DFT results

GGA-PBEsol gives alpha-quartz O2Si (P3221) (-2% uniaxial strain along [0001]) an atomic volume of 12.7 Å³/atom. Experimentally, unstrained O2Si (P3221) has a volume of 12.56 Å³/atom (diffraction). DFT-LDA gives S2Se6Sn3Ti (P3m1) (at 1.5 GPa) an atomic volume of 22.4 Å³/atom.